| formula | symmetry | case | lab value | functional | result |
|---|---|---|---|---|---|
| ScInN$_2$ | R-3m, rhombohedral | biaxially strained by -2.4% in the (10-10) plane | - | MACE-MPA-0 (machine-learned potential) | mean atomic volume 12 A^3/atom |
| B3 aluminum monophosphide | - | +3.6% [110]/[001] shear strain | unstrained AlP (F-43m): band gap = 2.45 eV (300 K, indirect) | WC | calculated electronic band gap 1.3 eV |
| Mo$_2$GeSi$_3$ | P4mm, tetragonal | - | - | PBEsol | density ρ 7.071 g/cm³; avg. NN distance r$_{NN}$ 2.594 Å; a 3.216 Å; lattice parameter c 7.917 Å; mean bond length between the Mo site and its 10 nearest neighbours 2.627 Å |
| CMoN2Nb2 | No. 187 | - | - | MACE-MPA-0 (machine-learned potential) | E$_{form}$ -0.6 eV per atom |
| CaNi2Si2 | I4/mmm | - | - | PBEsol | basal-plane resistivity due to electron-phonon scattering at room temperature 13.06 μΩ cm; phonon-induced electrical resistivity in the c direction at room temperature 11.66 μΩ cm; electron-phonon coupling constant λ 0.313; average distance an electron travels between collisions at room temperature 8.253 nm |
| BeWO$_4$ (beryllium tungstate) | F-43m, cubic | - | - | PBEsol | mean atomic volume 20 A^3/atom |
| Ca$_4$TeSe$_3$ | Pm-3m, cubic | - | - | PET-OMAD-S (machine-learned potential) | K$_0$ 46 GPa |
| Rb$_2$PtC$_2$ | P-3m1, trigonal | biaxially strained by +1.5% in the (0001) plane | unstrained Rb2PtC2 (P-3m1): volume = 26.08 Å³/atom (diffraction) | PBEsol | mean atomic volume 26 A^3/atom |